With r²SCAN+rVV10, we obtain for BaAgSn3 in I4mm (on the lattice of BaCuSn3) a D(E) averaged from about 0.2 eV below to about 0.2 eV above EF of 0.211 states/eV per atom.
Calculations on AuCd-type MoPt (+3.6% shear, axes [010] and [001]) with PET-OMAD-S (machine-learned potential) (remark: without LO-TO splitting) yield an ω_max(Γ) of 223 cm-1.
Calculations on TiCoGe in P-62m (-3.6% uniaxial strain along [11-20], other dimensions held) with optB88-vdW yield a calculated Eg of 0.00 eV.
With DFT (PBEsol), we obtain for magnesium titanium trioxide in C2/m a S-wave velocity of the polycrystalline material of 4.043 km s⁻¹ and a Debye temperature ΘD from the average sound velocity of 596.1 K. In the lab, MgTiO3 (R-3) shows a Debye temperature of 687 K (from elastic constants, from the density and sound velocities measured by Liebermann). In the lab, MgTiO3 (ilmenite structure, R-3) shows a transverse speed of sound of 4.49 km/s (polycrystal).
Calculations on Mg3Hg4S5Se2 in R3m with HSE06 hybrid DFT yield a calculated Eg of 1.10 eV.
Calculations on La3CaAu in Pm-3m (on the lattice of Sr3CaAu) with WC+SOC yield a calculated Eg of 0.00 eV.
Calculations on the lithium tantalum oxide Li7TaO6 in R3 ((0001)-plane biaxial strain: -2.4%) with DFT (PBEsol) yield a min. optical phonon freq. at Γ (imag. as negative) of 194.9 cm-1, an average ε∞ of 3.497, a long-wavelength refractive index n∞ averaged over polarisation directions of 1.870 and a ne − no of 0.069.
With DFT (PBEsol), we obtain for CuInSiS4 in I-4 ((001)-plane biaxial strain: +1%) (remark: without LO-TO splitting) an ω_max(Γ) of 517 cm-1.